Calculated properties

Q: What does PET-OMAD-S (machine-learned potential) give for Sn substituting for Ga (site 2 of 2) in Ga3Al5P8 in Amm2 (1 in 6)?
A: The substitution energy is 0.78 eV.

Q: What does DFT-PBEsol give for ZnTa2O6 in P42/mnm?
A: The lowest ω_opt(Γ) (< 0 if imaginary) is 39.08 cm-1, the average high-frequency dielectric constant is 5.701, the isotropically averaged refractive index n(λ → ∞) is 2.388 and the refractive index difference ne − no is 0.080.

Q: What does r²SCAN+SOC give for a nickel atom occupying a zinc lattice site (site 3 of 3) in MgLa₂Zn₄Si₃ in P4̄m2, tetragonal (doped with 6.25% nickel)?
A: The average DOS within approximately ±0.4 eV of the Fermi level is 0.255 states/eV per atom.

Q: What does HSEsol give for a (101̄0)-oriented film of CaSn₂ (slab thickness of about 12 Å) (remark: doubtful)?
A: The work function Φ is 4.55 eV.

Q: What does hybrid DFT (HSE06) give for MgZn₂O₃ in Pmn2₁, orthorhombic?
A: The atomic volume is 11.9 Å3/atom.

Task: estimate the TASK result for a two-dimensional crystal of NbW₂S₃Te₃ in Cm, monoclinic (1L) (remark: doubtful).
Answer: work function Φ 4.76 eV

Q: What does DFT (r2SCAN) give for a nitrogen atom occupying an oxygen lattice site (site 2 of 8) in HfTi₂VO₈ in Cm, monoclinic (1 in every 32 substituted)?
A: The cell length a is 12.35 Å, the b lattice parameter is 3.812 Å, the c-axis lattice parameter is 6.608 Å, the mean dopant-site bond length (CN = 3) is 1.955 Å and the relative change in volume per atom is 0.013 %.

Q: What does DFT (LDA) give for GaSi₃Sn₄Bi₄ in Cm, monoclinic?
A: The average DOS within approximately ±0.4 eV of the Fermi level is 0.492 states/eV per atom.

Q: What does r²SCAN+D3(BJ) give for Sn₃S₄Te₂ in C2/m, monoclinic?
A: The bulk modulus B0 is 27 GPa.

Measurements on LaZnAsO (P4/nmm) find a band gap of 1.5 eV (tetragonal ZrCuSiAs-type, quoted from earlier work).
Task: estimate the DFT-PBEsol result for ZrCuSiAs-type LaZnAsO in P4/nmm.
Answer: calculated largest energy gap near the Fermi level 0.450 eV and calculated energy gap between occupied and unoccupied states 0.450 eV

Q: What does DFT (r2SCAN) give for a neutral Y vacancy (next to 6 Sb) in Y4Sb3Bi in Pm-3m (32-atom cell)?
A: The average outward displacement of the defect's nearest neighbors is 0.003 Å and the maximum host-atom displacement is 0.036 Å.

Q: What does hybrid DFT (HSE06) give for a gold atom occupying a silicon lattice site in BaSi₂ in P6/mmm, hexagonal (1 in every 24 substituted) (remark: doubtful: the cells may differ in a second way, such as a distortion that only some of them made, so their differences needn't come from the stated change)?
A: The substitution energy is -1.87 eV.